Compound	Symmetry	System	Method	Volume [Å³ per atom]	experimental value
hexagonal La₇Pd₃	No. 186	-	DFT-r2SCAN	30.8	-
tetragonal KCuMoN₂	No. 115	-	PET-OMat-S (machine-learned potential)	16.6	-
hexagonal ErGa₂	No. 191	+1% biaxial strain parallel to (101̄0)	DFT-PBEsol	19.7	unstrained ErGa2 (P6/mmm): volume = 20.66 Å³/atom (diffraction)
tetragonal Sr₂SnTiO₆	No. 123	-	rigid-ion Morse (force field)	12.8	-